formula & space group & experimental value & functional & remark & E$_{form}$ [eV/atom] \\
\hline
Cd$_{2}$Mg$_{5}$Se$_{7}$ & R3m, #160 & - & PBEsol & - & -1.0 \\
KLiBe2Bi2 & P-3m1 & - & r2SCAN+D3(BJ) & doubtful: it includes the strain energy of another functional's geometry & -0.1 \\
PdSn$_{2}$ & Fm$\bar{3}$m, #225 & PdSn2 (I41/acd): formation enthalpy -150 kJ/mol, or -0.518 eV per atom (at 300 K, by direct drop calorimetry) & r2SCAN-L & - & -0.3 \\
La3Ge & I4/mmm & - & BEEF-vdW & - & -0.3 \\
NbSnY & P4/nmm, #129 & - & LAK & doubtful: it includes the strain energy of another functional's geometry & -0.5 \\
AlB$_{8}$Nb$_{2}$Ta & P6/mmm, #191 & - & HSE06 & doubtful: it includes the strain energy of another functional's geometry & -0.6 \\
Te$_{4}$Zr & P4/mcc, #124 & - & PBEsol & - & -0.6 \\
C$_{2}$MoN$_{2}$Ti$_{3}$ & Cmmm, #65 & - & PBEsol & - & -1.2 \\
NbWCN & I41md & - & r²SCAN & - & -0.4 \\
RuSiTi & I4mm, #107 & - & PET-OMat-S (machine-learned potential) & - & -0.6 \\
SrAl2Po4 & I422 & - & LAK & doubtful: it includes the strain energy of another functional's geometry & -0.6 \\
ordered PbS$_{0.6}$Se$_{0.4}$ & Immm, #71 & - & PBEsol & - & -0.5 \\
GePRb & R3m, #160 & - & WC & doubtful: it includes the strain energy of another functional's geometry & -0.3 \\
SbAlO3 & Pm-3m & - & SevenNet-l3i5 (machine-learned potential) & - & -1.8 \\
F$_{6}$Na$_{3}$Zn & C2/m, #12 & - & vdW-DF-C09 & - & -2.5 \\
NSc$_{2}$Zr & Immm, #71 & - & RPA@r2SCAN & - & -0.9 \\
BrCl$_{4}$Cs$_{2}$ISn & I4mm, #107 & - & r²SCAN & - & -1.7 \\
AuCaCuLa & F$\bar{4}$3m, #216 & - & HSE06 & doubtful: it includes the strain energy of another functional's geometry & -0.5 \\
CdS$_{5}$Se$_{3}$Zn$_{7}$ & P3m1, #156 & - & r2SCAN+D3(BJ)-ATM & doubtful: it includes the strain energy of another functional's geometry & -0.9 \\
GaIn$_{2}$N$_{5}$Sc$_{2}$ & R$\bar{3}$m, #166 & - & MACE-MPA-0 (machine-learned potential) & - & -0.7 \\
SiTa$_{3}$ & Pm$\bar{3}$m, #221 & SiTa3 (P42/n): formation enthalpy -36.9 kcal/mol (298 K) & MS-B86bl & - & -0.1 \\
LuTa2Ge2 & I4/mmm & - & PBEsol & - & -0.5 \\
GeRu$_{4}$Zr$_{3}$ & Im$\bar{3}$m, #229 & - & PET-OMat-S (machine-learned potential) & - & -0.6 \\
Na2CdI4 & Cmmm & - & PBEsol & - & -1.1 \\